Calculated properties

crystal	symmetry	case	theory	remark	result	experiment
As$_{3}$KMg$_{4}$	P4/mmm	-	optPBE-vdW	-	formation energy from the elements -0.70 eV atom⁻¹	-
O$_{2}$Si	P6$_{3}$22	-	PBEsol	-	atomic volume 16.0 Å³ per atom	O2Si (P3221): volume = 13.03 Å³/atom (diffraction)
NbSe$_{2}$Sn$_{2}$Te$_{4}$	P3m1	-	rVV10	-	density of states within about 0.2 eV of the Fermi energy 0.842 states/eV per atom	-
chalcopyrite AlCuSe$_{2}$	-	-	GLLB-SC	-	hole effective mass (harmonic mean over directions) 0.497 mₑ	-
Cu$_{2}$NiTaTi	P4/nmm	-	LDA	doubtful	density of states within about 0.2 eV of the Fermi energy 0.510 states/eV per atom	-
WMo2Se4Te2	P3m1	+1.2% uniaxial strain along [11-20]	HSE06+D3	-	effective mass of electrons 0.57 mₑ	-
Al$_{8}$As$_{3}$P$_{5}$	Amm2	lattice fixed to that of Al$_{8}$P$_{5}$Sb$_{3}$	mTASK	-	calculated smallest direct gap 2.892 eV	-
K$_{2}$O$_{7}$PbSn$_{2}$Sr	P3	-	SevenNet-0 (machine-learned potential)	-	formation energy from the elements -1.68 eV atom⁻¹	-
μ-Nb$_{7}$Ni$_{6}$	-	-1% uniaxial deformation along [1-100]	r2SCAN	-	cell parameter along the c axis 26.86 Å; volumetric mass density 8.996 g/cm3; mean nearest-neighbor separation 2.550 Å; min. Nb–1NN distance 2.545 Å; longest Nb bond length in the first coordination shell 3.147 Å; average Poisson strain 0.303 %	-
HfS$_{6}$Se$_{2}$Sn$_{3}$	C2	-	PBEsol	-	volumetric mass density 5.151 g/cm3; mean nearest-neighbor separation 2.555 Å; a-axis lattice constant 12.74 Å; b 7.352 Å; cell parameter along the c axis 7.442 Å; β angle of the conventional unit cell 125.1 deg	-
S$_{6}$Si$_{5}$	C2/m	+1.6% uniaxial deformation along [100]	r2SCAN-L	-	density of states within about 0.4 eV of the Fermi energy 0.298 states/eV per atom	-
BiLi$_{9}$Sb$_{2}$	Immm	-	LDA	doubtful	effective mass of electrons 0.37 mₑ	-
BiInTe$_{3}$	R3m	-	AFQMC	-	E$_{coh}$ 2.770 eV atom⁻¹	-
Hg$_{2}$S$_{6}$SnZn$_{3}$	P1	-2.4% uniaxial deformation along [100]	EV93	-	calculated smallest direct gap 1.459 eV	-
BeHg$_{2}$Mg$_{2}$S$_{8}$Zn$_{3}$	Pm	-	PET-OMAD-S (machine-learned potential)	-	formation energy from the elements -0.80 eV atom⁻¹	-
CrF$_{6}$Sb	R-3	lattice fixed to that of MoSbF$_{6}$	HSE03	-	maximum local spin moment 2.879 μB	-
Ag$_{2}$HgS$_{2}$Se$_{2}$Sn	C2	-	LDA	-	optical reflectivity at a wavelength of 589 nm 27.92 %; refractive index at a wavelength of 589 nm 2.793; optical extinction coefficient at a wavelength of 589 nm 1.055; refractive index at a wavelength of 193 nm 1.981; optical extinction coefficient at a wavelength of 193 nm 1.810	-
O$_{5}$Zr	Cmcm	-	MVS	-	density of states within about 0.4 eV of the Fermi energy 0.757 states/eV per atom	-
CaLiSeF	P4/nmm	-	r2SCAN	doubtful	hole effective mass (harmonic mean over directions) 0.809 mₑ	-
KNaSrCaCl6	R3	-	rMS-RPBEl	-	effective mass of electrons 0.47 mₑ	-
AlFeSn	I4mm	lattice fixed to that of FeAlGe	r2SCAN+SOC	-	net magnetization 0.33 Bohr magnetons per atom	-
Li$_{3}$PSe$_{4}$	Pmn2$_{1}$	biaxially strained by -2.4% in the (010) plane, cell otherwise fixed	HSE06	doubtful	hole effective mass (harmonic mean over directions) 1.158 mₑ	-
Ge$_{2}$SeTe	Cm	-	HSE06	doubtful: it includes the strain energy of another functional's geometry	formation energy from the elements -0.10 eV atom⁻¹	-
Cl$_{6}$Cs$_{2}$Re	Fm-3m	-	HSE06	-	maximum local spin moment 2.613 μB	-
4H-CGe	-	-3% uniaxial deformation along [0001]	MACE-MPA-0 (machine-learned potential)	-	elastic strain energy 12.52 meV atom⁻¹; stress along the uniaxial loading direction (positive for tension) -10.92 GPa	-
BaIrRhSn$_{2}$	I-4m2	-	r2SCAN	-	density of states within about 0.2 eV of the Fermi energy 0.363 states/eV per atom	-
InO$_{6}$PbSbSr	F-43m	-	HSE06	-	volumetric mass density 7.661 g/cm3; mean nearest-neighbor separation 2.164 Å; a-axis lattice constant 8.163 Å; average distance from the In site to its 6 nearest neighbors 2.117 Å	-
AsCd$_{4}$ISe$_{2}$	Ama2	-	LDA	-	calculated electronic band gap 0.00 eV	-
InS	Pnnm	-	r2SCAN50	-	calculated smallest direct gap 5.022 eV	smallest direct gap = 2.45 eV (single crystal, 290 K, electroreflectance)
Al$_{3}$GaLa$_{2}$Rh$_{4}$	P-4m2	-	PET-OMat-S (machine-learned potential)	-	single-crystal elastic constant C44 21.34 GPa; ν$_{VRH}$ 0.389; longitudinal wave speed c$_{L}$ in a polycrystal 4.443 km/s; transverse elastic wave velocity in the polycrystal 1.895 km/s; Debye temperature (elastic) 238.5 K	-
F$_{6}$NaTa	Fm-3m	biaxial ε$_{∥}$ = +1%, (111) plane	LDA	-	calculated smallest direct gap 6.441 eV	-
CoOsZr$_{2}$	R-3m	biaxial ε$_{∥}$ = -1.5%, (110) plane	PBEsol	not the ground state	density of states within about 0.4 eV of the Fermi energy 0.667 states/eV per atom; maximum local spin moment 0.816 μB; elastic strain energy 6.687 meV atom⁻¹; average in-plane normal stress (+ tensile, − compressive) -4.315 GPa	-